{"formula": "Sn2Au2CuAg", "sg": "Immm, No. 71", "case": "uniaxial strain ε = +1% along [100]", "xc": "AM05", "cell volume per atom [A^3/atom]": 18.9}
{"formula": "Ni2CoSe4", "sg": "C2/m, No. 12", "case": "+1% (010) biaxial strain", "xc": "PBEsol", "cell volume per atom [A^3/atom]": 15.8}
{"formula": "TaK2Br6", "sg": "Fm-3m, No. 225", "case": "uniaxial strain ε = -1.2% along [110]", "xc": "r2SCAN", "cell volume per atom [A^3/atom]": 31.8}
{"formula": "SiO2 (silicon dioxide)", "sg": "P6322, No. 182", "xc": "optB86b-vdW", "cell volume per atom [A^3/atom]": 15.6, "expt.": "SiO2 (P3221): volume = 13.03 Å³/atom (diffraction)"}
{"formula": "BiMgNaI6", "sg": "P312, No. 149", "xc": "PBEsol", "cell volume per atom [A^3/atom]": 38.6}
{"formula": "CoRh4Mo3", "sg": "Cmm2, No. 35", "xc": "PBEsol", "cell volume per atom [A^3/atom]": 13.8}
{"formula": "Zn4Mg4TeSSe6", "sg": "Cm, No. 8", "xc": "PBEsol", "cell volume per atom [A^3/atom]": 24.4}
{"formula": "GaHgAg6", "sg": "P4/mmm, No. 123", "xc": "r2SCAN", "cell volume per atom [A^3/atom]": 17.6}
{"formula": "NiAs-type SnIr", "case": "+1.5% (11-20) biaxial strain", "xc": "PBEsol", "cell volume per atom [A^3/atom]": 19.3, "expt.": "unstrained SnIr (P63/mmc): volume = 19.05 Å³/atom (diffraction)"}
{"formula": "Ba2TeSe", "sg": "P4/mmm, No. 123", "xc": "r2SCAN+rVV10", "cell volume per atom [A^3/atom]": 34.3}
{"formula": "inverse perovskite Sr3GeO", "sg": "Pnma, No. 62", "case": "-0.75% (001) biaxial strain", "xc": "CHGNet 0.3.0+D3(BJ) (machine-learned potential)", "cell volume per atom [A^3/atom]": 25.3, "expt.": "unstrained Sr3GeO (Pnma): volume = 25.73 Å³/atom (diffraction)"}
{"formula": "AuMo4GeC2", "sg": "P-6m2, No. 187", "xc": "HISS", "cell volume per atom [A^3/atom]": 13.3}